[HSE] TaWGeSi3 [#99] (remark: without LO-TO splitting): highest phonon wavenumber at q = 0 (without LO–TO splitting) = 401 cm-1
[r²SCAN] MgBe7S5Se3 [P3m1] (remark: without LO-TO splitting): highest phonon wavenumber at q = 0 (without LO–TO splitting) = 636 cm-1
[r²SCAN] K2InCl5 [#5] (remark: without LO-TO splitting): highest phonon wavenumber at q = 0 (without LO–TO splitting) = 295 cm-1
[r²SCAN] CdHg3Te4 [#160], at 1 GPa (remark: without LO-TO splitting): highest phonon wavenumber at q = 0 (without LO–TO splitting) = 151 cm-1
[GGA-PBEsol] Sr3Ca5As4 [#5], shear strain of +1.12% between the [010] and [001] directions (remark: without LO-TO splitting): highest phonon wavenumber at q = 0 (without LO–TO splitting) = 219 cm-1
[GGA-PBEsol] HfTaAl2 [Cmmm], on the lattice of TiTaAl2 (remark: without LO-TO splitting): highest phonon wavenumber at q = 0 (without LO–TO splitting) = 356 cm-1
[optB88-vdW] 4H-Ag [P63/mmc], +1% biaxial strain in the (0001) plane (remark: without LO-TO splitting): highest phonon wavenumber at q = 0 (without LO–TO splitting) = 183 cm-1
[HISS] Ca2Pd3Si [R-3m], +2% biaxial strain in the (11-20) plane (remark: without LO-TO splitting): highest phonon wavenumber at q = 0 (without LO–TO splitting) = 239 cm-1
[PET-MAD-S 1.6 (machine-learned potential)] TaP [#63] (remark: without LO-TO splitting): highest phonon wavenumber at q = 0 (without LO–TO splitting) = 448 cm-1; vs expt.: TaP (non-centrosymmetric body-centred tetragonal (NbAs type), I41md): highest zone-centre phonon 410.9 cm⁻¹ (single crystal, 300 K, polarized micro-Raman)
[HSE] beta-NiMn, +4.5% [111] uniaxial strain, lateral dimensions fixed (remark: without LO-TO splitting): highest phonon wavenumber at q = 0 (without LO–TO splitting) = 250 cm-1
[r²SCAN] MgCd2Zn3Se6 [#156] (remark: without LO-TO splitting): highest phonon wavenumber at q = 0 (without LO–TO splitting) = 316 cm-1
[HSE] AuZn5 [#189] (remark: without LO-TO splitting): highest phonon wavenumber at q = 0 (without LO–TO splitting) = 201 cm-1
[HSE] TiV2SiC4 [#156], same cell size and shape as TiMo2SiC4 (remark: without LO-TO splitting): highest phonon wavenumber at q = 0 (without LO–TO splitting) = 693 cm-1
[MACE-MPA-0 (machine-learned potential)] CsK3Au2Bi2 [#6] (remark: doubtful: it relaxed to a cell whose proportions differ from the given one's by over 8%; without LO-TO splitting): highest phonon wavenumber at q = 0 (without LO–TO splitting) = 145 cm-1
[r²SCAN] VGaF6 [#148], same cell size and shape as NiGaF6 (remark: without LO-TO splitting): highest phonon wavenumber at q = 0 (without LO–TO splitting) = 655 cm-1
[r²SCAN] BaSr3O4 [Pm-3m], at 6 GPa (remark: without LO-TO splitting): highest phonon wavenumber at q = 0 (without LO–TO splitting) = 326 cm-1
[GFN1-xTB (tight binding)] epsilon-Ti2N [P42/mnm], -1% biaxial strain in the (110) plane (remark: without LO-TO splitting): highest phonon wavenumber at q = 0 (without LO–TO splitting) = 370 cm-1
[GGA-PBEsol] K4NiP2S8 [#2] (remark: without LO-TO splitting): highest phonon wavenumber at q = 0 (without LO–TO splitting) = 583 cm-1
[GGA-PBEsol] MgPb2SnS4 [#10] (remark: without LO-TO splitting): highest phonon wavenumber at q = 0 (without LO–TO splitting) = 242 cm-1
[r²SCAN] LiTlCl2 [Cmcm], +3% biaxial strain in the (010) plane (remark: without LO-TO splitting): highest phonon wavenumber at q = 0 (without LO–TO splitting) = 352 cm-1
[LDA] ZnTl2SnSb4 [#121] (remark: without LO-TO splitting): highest phonon wavenumber at q = 0 (without LO–TO splitting) = 190 cm-1
[GGA-PBEsol] AlB2-type YSi2, uniaxially strained by +3.6% along [1-100] (remark: without LO-TO splitting): highest phonon wavenumber at q = 0 (without LO–TO splitting) = 445 cm-1
[rev-vdW-DF2] Li2Tl2STe3 [C2], +1% biaxial strain in the (001) plane (remark: without LO-TO splitting): highest phonon wavenumber at q = 0 (without LO–TO splitting) = 381 cm-1
[PET-OMat-S (machine-learned potential)] HfGeO4 [#141] (remark: without LO-TO splitting): highest phonon wavenumber at q = 0 (without LO–TO splitting) = 871 cm-1